With r²SCAN, we obtain for ferroelectric orthorhombic hafnium oxide a volume of 11.1 Å³/atom. In the lab, HfO2 (P21/c) shows a volume of 11.53 Å³/atom (diffraction).